Calculated properties

r²SCAN gives BaCaSnBiO6 [F-43m, #216] a V/N of 15.0 Å3/atom. HSE06 gives CrPt12Zn3 [P4/mmm, #123] (-1.5% biaxial strain in the (001) plane) a V/N of 14.5 Å3/atom. PBEsol predicts that Cs2ZnSi [Cmcm] has a V/N of 36.0 Å3/atom. HSE06 predicts that Ni5B2 [Cmmm, #65] (spins ferromagnetic) (remark: doubtful) has a V/N of 9.6 Å3/atom. MACE-MPA-0 (machine-learned potential) gives MoRuIrO6 [P3m1, #156] a V/N of 10.2 Å3/atom. rev-vdW-DF2 predicts that CuAgGe4N6 [Amm2, #38] has a V/N of 12.6 Å3/atom. rVV10 gives C4H8N2O2S [P-1, #2] a V/N of 9.3 Å3/atom. In the lab, it shows a volume of 9.64 Å³/atom (173 K, diffraction). PBEsol predicts that TaNb2VO10 [Cm, #8] (at 8 GPa) has a V/N of 11.7 Å3/atom.